KNdO2 (R-3m)
functional: r2SCANh
formation energy: -2.85 eV/atom

orthorhombic YNiAl4 (Cmcm)
functional: DFT (r2SCAN)
formation energy: -0.58 eV/atom
experiment: formation enthalpy -327 kJ/mol (high-temperature direct synthesis calorimetry)

Tb2MgNi2 (P4/mbm)
functional: r2SCAN+rVV10
formation energy: -0.34 eV/atom

tetragonal LaCoSb2 (P4/nmm)
functional: DFT-PBEsol
formation energy: -0.69 eV/atom